DFT results

TiV₃ (#129) was studied in DFT (r2SCAN), where its ΔEf equals 0.0 eV/atom.
A free-standing 2D crystal of Po₃Bi₂ was studied in TM (remark: doubtful: it includes the strain energy of another functional's geometry), where its ΔEf equals -0.1 eV/atom.
HfPd₃ (#221) was studied in DFT (r2SCAN), where its ΔEf equals -0.9 eV/atom. When HfPd3 (P63/mmc) is measured, the formation enthalpy is -354 kJ/mol (powder, direct synthesis calorimetry).
TaIrP (#62) was studied in DFT (r2SCAN), where its ΔEf equals -0.7 eV/atom.